Task: estimate the PET-OMAD-S+D3(BJ) (machine-learned potential) result for KRbSe (P42/mmc).
Answer: atomic volume 37 Å^3/atom

Q: What does PBEsol give for Mg2Ba2As2O (I4/mmm)?
A: The atomic volume is 23 Å^3/atom.

Task: estimate the r²SCAN result for BiAg5Ba2Se2S4 (C2/m).
Answer: average distance from S to its 5 nearest neighbors 2.812 Å and average distance from Se to its 5 nearest neighbors 2.853 Å

Q: What does PBEsol give for Al3Rh2Mn (P4/mmm) ((110)-plane biaxial strain: +2%)?
A: The magnetic moment per atom is 0.3 μ_B/atom.

Task: estimate the PBEsol result for InCu2Au2 (C2/m).
Answer: atomic volume 16 Å^3/atom

Task: estimate the PBEsol result for Hg2CuBSe4 (I-4).
Answer: min. optical phonon freq. at Γ (imag. as negative) 26.82 cm^-1

Task: estimate the r²SCAN result for Bi2AuNi (P-3m1) (at the lattice parameters of NiAuSn2) (remark: doubtful).
Answer: average Fermi velocity 7.984 10⁵ m/s

Task: estimate the PBEsol+DMFT result for NbZr3Si4 (Pm).
Answer: largest local d moment surviving at long times in the paramagnet 0.047 μB, largest instantaneous d-shell magnetic moment 1.725 μB and quasiparticle mass enhancement 1.032

Task: estimate the PET-MAD-S 1.6 (machine-learned potential) result for TiRh2Al (P4/mmm) (remark: doubtful: it relaxed to a cell whose proportions differ from the given one's by over 8%; without LO-TO splitting).
Answer: highest Γ-point phonon frequency 385 cm^-1

Q: What does r²SCAN give for Au2PdBa (R-3m)?
A: The atomic volume is 26 Å^3/atom.

Task: estimate the PET-OMAD-S+D3(BJ) (machine-learned potential) result for Al4GaP5 (I-4) ((001)-plane biaxial strain: -1.6%).
Answer: strain energy 3.957 meV per atom and avg. in-plane stress (+ = tension) -2.009 GPa

Q: What does TM give for ε-SnAg3 (+0.75% [010] uniaxial strain)?
A: The N(E) within ~0.2 eV of EF is 0.249 states/eV per atom.

Task: estimate the r2SCAN+rVV10 result for CuMn3Ni4 (Fmm2).
Answer: magnetic moment per atom 1.7 μ_B/atom

Q: What does LDA give for BaSrAlGe (Amm2)?
A: The atomic volume is 31 Å^3/atom.

Task: estimate the r²SCAN result for InCoNiSc (F-43m).
Answer: calculated band gap 0.0 eV

Task: estimate the HSE06 result for Mo2AsP (Imm2).
Answer: atomic volume 15 Å^3/atom

Q: What does OFR2 give for SiC (silicon carbide) (C2/m)?
A: The atomic volume is 11 Å^3/atom.
Experiment gives SiC (R3m) a volume of 10.33 Å³/atom (diffraction).

Task: estimate the r2SCAN+D4 result for Zn2NaRbSb2 (P-3m1) (at the lattice parameters of RbNaZn2As2).
Answer: calculated minimum direct band gap 0.966 eV

Task: estimate the PBEsol result for HgAg2SiTe4 (I-42m).
Answer: VRH shear modulus G 14.57 GPa, isotropic Young's modulus in the Voigt–Reuss–Hill (VRH) scheme 39.72 GPa, C11 60.86 GPa, C12 41.18 GPa, C13 43.17 GPa and C33 58.81 GPa

Q: What does PBEsol give for RhCo3As4 (Pm)?
A: The heat of formation is -0.4 eV per atom.

Task: estimate the r²SCAN result for ThCr2Si2-type Rh2BaAs2.
Answer: atomic volume 21 Å^3/atom

Task: estimate the PBEsol on HSE06 bands + spin-orbit coupling result for TlKO2 (P-3m1).
Answer: one-third of the trace of the electron mobility tensor at 300 K 137.4 cm2/V·s, 300 K electron mobility parallel to the basal plane 151.3 cm2/V·s and μe along c at 300 K 109.6 cm2/V·s

Task: estimate the PET-MAD-S 1.6+D3(BJ) (machine-learned potential) result for ZrTeSe2S2 (P-1) (remark: without LO-TO splitting).
Answer: highest Γ-point phonon frequency 296 cm^-1

Q: What does PBEsol give for K2SnSeTe (P21/m)?
A: The hole effective mass mh* harmonically averaged over directions is 0.383 m_0, the VRH shear modulus G is 7.04 GPa, the isotropic Young's modulus in the Voigt–Reuss–Hill (VRH) scheme is 18.29 GPa, the Poisson's ratio (Voigt–Reuss–Hill average) is 0.298, the longitudinal sound velocity vl (polycrystalline) is 2.643 km s⁻¹ and the polycrystalline shear wave velocity is 1.417 km s⁻¹.